DFT results

C8H8I4 in P2_1/c, No. 14 | r2SCAN+D3(BJ) | effective mass of electrons: 1.72 m₀
tetragonal CHN | PBEsol+D3 | effective mass of electrons: 1.26 m₀
Ta2YLaO8 in C2, No. 5, +1% (001) biaxial strain | PBEsol (remark: doubtful) | effective mass of electrons: 1.31 m₀
CuNCO in Cmcm, No. 63, pressurized to 8 GPa | HSE06+D3 | effective mass of electrons: 0.54 m₀
indium sulfide in Cc, No. 9, -4.5% [010] uniaxial strain | r2SCAN | effective mass of electrons: 0.24 m₀
Hg2Cu4SiGeS8 in Amm2, No. 38 | LDA (remark: doubtful: the gap is so narrow that the bands may be inverted) | effective mass of electrons: 0.06 m₀
ordered In0.625Ga0.375As in Pmm2, No. 25, Pmm2-ordered, unlike-pair fraction 38% | r2SCAN (remark: doubtful: the gap is so narrow that the bands may be inverted) | effective mass of electrons: 0.02 m₀
NbTaSc2O8 in P2, No. 3 | PBEsol | effective mass of electrons: 1.96 m₀
Mg2Cd5STe6 in Cm, +1% uniaxial strain along [010] | r2SCAN | effective mass of electrons: 0.14 m₀
CdPb4S4Te in I4/m, No. 87 | PBEsol | effective mass of electrons: 0.22 m₀
gallium nitride in P4_2/mnm, No. 136 | PBEsol | effective mass of electrons: 0.18 m₀ [experiment: GaN (wurtzite, P63mc): electron mass = 0.2 m_e]
InSbS2 in R3m, -0.75% biaxial strain in the (0001) plane | LDA | effective mass of electrons: 0.26 m₀
Al2Ba2O5 in P4/mmm, No. 123, in the Ba2Sc2O5 lattice | PBEsol | effective mass of electrons: 0.30 m₀
A-type yttrium oxide in P-3m1, No. 164 | PBEsol | effective mass of electrons: 0.77 m₀
IBr3 in P-1, No. 2, pressurized to 3 GPa | HSE06+D3 (remark: doubtful) | effective mass of electrons: 0.28 m₀
TaCs2OCl5 in I4mm, No. 107 | HSE06 | effective mass of electrons: 1.78 m₀
Ge6SSe3Te2 in P3m1, No. 156, +2% (0001) biaxial strain | r2SCAN | effective mass of electrons: 0.28 m₀
Bi2SrO4 in C2/m, No. 12 | r2SCAN+D3(BJ) | effective mass of electrons: 0.45 m₀
Ti2ZrBa3O9 in Amm2, No. 38, pressurized to 6 GPa | PBEsol | effective mass of electrons: 0.59 m₀
potassium hexabromostannate in I4/m, No. 87, in the K2GeBr6 lattice | PBEsol | effective mass of electrons: 0.40 m₀
CaHgPH in P63mc | AK13 | effective mass of electrons: 0.31 m₀
Al4Ga2P3As3 in Pm, No. 6 | r2SCAN | effective mass of electrons: 0.34 m₀
TeBr3 in Cm, No. 8 | rev-vdW-DF2 (remark: doubtful) | effective mass of electrons: 1.77 m₀
Zn3Mg4O7 in R3m, No. 160 | PBEsol | effective mass of electrons: 0.32 m₀
Al4SiO8 in C2/m, No. 12 | PBEsol | effective mass of electrons: 0.40 m₀
InB3N4 in Cm, No. 8 | rev-vdW-DF2 (remark: doubtful: the gap is so narrow that the bands may be inverted) | effective mass of electrons: 0.26 m₀
Zn4CdSe3Te2 in Cm, No. 8 | HSE06 | effective mass of electrons: 0.12 m₀
Nb2Pb3O8 in R-3m, No. 166 | SG4 | effective mass of electrons: 1.45 m₀
C20H10N4O2 in P-1, at 2 GPa | r2SCAN+D3(BJ) | effective mass of electrons: 1.55 m₀
ScRbTe2 in P6_3/mmc, No. 194 | HSE06 | effective mass of electrons: 0.58 m₀
ordered AlP0.2Sb0.8 in R3m, No. 160, +1% (0001) biaxial strain | PBEsol (remark: doubtful: the gap is so narrow that the bands may be inverted) | effective mass of electrons: 0.12 m₀
C4H8N2O2Se in P-1, No. 2, +3% [010] uniaxial strain, lateral dimensions fixed | HSE06+D3 (remark: doubtful: the differences between the cells may be largely numerical noise or rounding) | effective mass of electrons: 3.33 m₀